Within TASK, NiPtHf2Si2 in R3m, rhombohedral is found to have a hole effective mass m_h* harmonically averaged over directions of 0.553 m₀.
Bi_La (q = 0) in BiLaO2Te in I4mm, tetragonal (25-atom cell, μ_i = μ_i(pure element)) was studied in SG4, where its E_f equals 5.1 eV.
Within r2SCAN, the Nb3ZrCN3 (11-20) surface in P3m1, trigonal (4.6 Å thick film) is found to have a surface formation energy of 2.7 J/m^2.
Within rMS-RPBEl, the PtSrPoO6 (11-20) surface in P312, trigonal (10.8 Å thick film) is found to have an ionization potential of 5.7 eV.
the Ga3IrCa (100) surface in I4mm, tetragonal (4.2 Å thick film) was studied in r2SCAN+SOC, where its vacuum work function equals 3.4 eV.
Within MS1, Ag_Fe (next to 4 Fe and 4 Ge) in D03 Fe3Ge (dopant: Ag, 8.33%) is found to have a density of states within about 0.4 eV of the Fermi energy of 0.575 states/eV per atom, a spin polarisation in the vicinity of the Fermi level of -10.38 %, a net spin magnetisation per cell of 23.14 μ_B and a max. atomic spin moment m_s of 2.553 μ_B.
the Al2In3PSb4 (11-20) surface in R3m, rhombohedral (4.4 Å thick film) was studied in HSE12s, where its ionization potential equals 5.5 eV.
The (010) surface of Ba4SrAu in P21/m (4.2 Å film) was studied in PBEsol, where its surface formation energy equals 0.4 J/m^2.
the Al3Co2Fe (101) surface in P4/mmm, tetragonal (10.7 Å thick film) was studied in HSE06, where its density of states within about 0.2 eV of the Fermi energy equals 0.217 states/eV per atom, its spin polarisation in the vicinity of the Fermi level equals 14.24 % and its max. atomic spin moment m_s equals 3.046 μ_B.
Within PBEsol, Sn substituting for Si (site 2 of 2) in WTiSi2C4 in P3m1 (5.56% Sn) (remark: doubtful: the cells may differ in a second way, such as a distortion that only some of them made, so their differences needn't come from the stated change) is found to have a density of states within about 0.4 eV of the Fermi energy of 0.251 states/eV per atom.
Within LDA, a (100) film of ZrScMg (about 8 Å thick, with cadmium in place of the outermost magnesium) is found to have a density of states within about 0.2 eV of the Fermi energy of 1.083 states/eV per atom.
In the lab, Cd0.25Zn0.75O (alloy, P63mc) shows a band gap of 2.46 eV (film, near-band-edge luminescence). Se_O (site 1 of 3) in ordered Cd0.25Zn0.75O in Pmn21, orthorhombic (site fraction 1/16) was studied in MS-B86bl, where its calculated largest E_g near the Fermi energy equals 0.551 eV and its calculated electronic gap between occupied and empty levels equals 0.551 eV.
the Mo3TaTi (010) surface in Fmm2, orthorhombic (9.1 Å thick film) was studied in N12, where its vacuum work function equals 4.3 eV.
ordered Cd0.2Zn0.8Te in Cm, monoclinic was studied in vdW-DF-cx, where its hole effective mass m_h* harmonically averaged over directions equals 0.204 m₀.
Within r2SCAN, the (001) surface of TaNi in P4/nmm (11.5 Å film) is found to have a surface formation energy of 3.5 J/m^2.
the PdMnSrAs2 (100) surface in I-4m2, tetragonal (8.3 Å thick film) was studied in PBEsol, where its average nearest-neighbour interatomic distance equals 2.540 angstrom, its geometric slab thickness excluding atomic radii equals 7.498 angstrom and its shortest interatomic distance equals 2.341 angstrom.